niobium phosphide Nb2P3 (P-6m2, hexagonal); PBEsol; intrinsic resistivity at 300 K 49.3 μΩ·cm
Al3Cu2HfNiTi2 (Amm2, orthorhombic); PBEsol; intrinsic resistivity at 300 K 58.5 μΩ·cm
zirconium titanium silicide Zr5TiSi4 (P4/m, tetragonal); r2SCAN; intrinsic resistivity at 300 K 39.2 μΩ·cm
infinite-layer CaCuO2, +1.6% biaxial strain in the (110) plane; PBEsol; intrinsic resistivity at 300 K 7.1 μΩ·cm
α-AlC2Ti3; r2SCAN; intrinsic resistivity at 300 K 16.9 μΩ·cm [measured: resistivity 39 μΩ cm (295 K)]
Ru2GaAl (P4/mmm), on the lattice of Co2GaAl; r2SCAN; intrinsic resistivity at 300 K 5.0 μΩ·cm
TaCu2Al intermetallic (P4/mmm, tetragonal); r2SCAN (remark: doubtful); intrinsic resistivity at 300 K 28.9 μΩ·cm
Cd3Cu (Pmm2), on the lattice of Ag3Cu; r2SCAN; intrinsic resistivity at 300 K 3.6 μΩ·cm
niobium ruthenium boride Nb2Ru6B (Fm-3m, cubic); r2SCAN; intrinsic resistivity at 300 K 18.5 μΩ·cm
LaPd2Ga intermetallic (R-3m, rhombohedral); PBEsol; intrinsic resistivity at 300 K 18.1 μΩ·cm
Sc2Zr2Cu (I4/mmm); PBEsol; intrinsic resistivity at 300 K 81.5 μΩ·cm
pyrite-type O2Ru; PBEsol; intrinsic resistivity at 300 K 19.3 μΩ·cm [measured: O2Ru (P42/mnm): resistivity 50 μΩ cm (approximate value)]